Task: estimate the PET-OMat-S (machine-learned potential) result for uranium cobalt germanide (UCo2Ge2) (I4/mmm, no. 139).
Answer: formation energy per atom -0.32 eV/atom

Q: What does DFT-r2SCAN give for Y2O2Te (I4/mmm, no. 139) ((110)-plane biaxial strain: +2%, cell clamped out of plane)?
A: The lowest zone-center optical phonon frequency (negative if imaginary) is 44.57 1/cm, the ε_∞ (isotropic average) is 6.262 and the n_avg (long-wavelength limit, mean over directions) is 2.502.

Task: estimate the DFT-PBEsol result for the Ba-Sn-Al compound Ba2SnAl (R3m, no. 160) (at the lattice parameters of Ba2GaAl) (remark: doubtful).
Answer: average DOS within approximately ±0.2 eV of the Fermi level 0.845 states/eV per atom and mean Fermi velocity ⟨v_F⟩ 3.125 10⁵ m/s

Q: What does DFT-PBEsol give for hafnium ruthenium germanide (HfRuGe) (Pnma, no. 62) ((100) biaxial strain, ε = +1%)?
A: The cell volume per atom is 16.3 Å3/atom.

Task: estimate the rev-vdW-DF2 result for GeSSe (P2, no. 3) (remark: doubtful: it relaxed to a cell whose proportions differ from the given one's by over 8%; without LO-TO splitting).
Answer: ω_max(Γ) 393 1/cm

Task: estimate the v2-sregTM result for Ba2In7Sn (P-4m2).
Answer: average DOS within approximately ±0.2 eV of the Fermi level 0.295 states/eV per atom

Q: What does DFT-r2SCAN give for the Nb-Ni-Zn compound Nb2Ni2Zn3 (C2/m, no. 12) (uniaxial strain ∥ [010]: -1%)?
A: The calculated band gap is 0.00 eV.

Q: What does r2SCAN-L give for zirconium tin platinum selenide (ZrSnPtSe6) (P3m1, no. 156) ((0001)-plane biaxial strain: +3%, cell clamped out of plane)?
A: The calculated band gap is 0.27 eV.

Task: estimate the DFT-HSE06 result for Mg2AgAlTe4 (I-42m) (-0.5% biaxial strain in the (100) plane).
Answer: cell volume per atom 32.1 Å3/atom

Q: What does PET-MAD-S 1.6 (machine-learned potential) give for silver tantalum fluoride (AgTaF6) (P42/mcm, no. 132)?
A: The cell volume per atom is 14.6 Å3/atom.
When it is measured, the volume is 14.98 Å³/atom (diffraction).

Task: estimate the DFT-PBEsol result for manganese aluminum germanide (MnAl2Ge) (Cmcm, no. 63) ((010)-plane biaxial strain: +3%, cell clamped out of plane).
Answer: magnetic moment per atom 0.10 μ_B/atom

Q: What does DFT-r2SCAN give for SiC2N4 (Pn-3m, no. 224)?
A: The conduction-band effective mass is 1.21 m_e.

Task: estimate the DFT-r2SCAN result for RbNiO6I (P312, no. 149) (at 1.5 GPa).
Answer: calculated band gap 1.70 eV

Task: estimate the DFT-PBEsol result for nickel oxide (Ni3O4) (Cmmm, no. 65) ((001)-plane biaxial strain: +3%, cell clamped out of plane).
Answer: average DOS within approximately ±0.2 eV of the Fermi level 0.662 states/eV per atom, elastic strain energy 16.36 meV/atom and average of the two in-plane principal stresses (tension taken as positive) 9.310 GPa

Q: What does DFT-HSE06 give for ordered Cd0.2Hg0.6Mg0.2Se (Imm2, no. 44) (at 1.5 GPa)?
A: The calculated lowest direct band-gap energy E_dir is 0.837 eV and the median energy of optical transitions is 4.827 eV.

Task: estimate the DFT-PBEsol result for LaMn2SiGeC (P4mm, no. 99).
Answer: transverse elastic wave velocity in the polycrystal 4.017 km/s and θ_D^el 550.0 K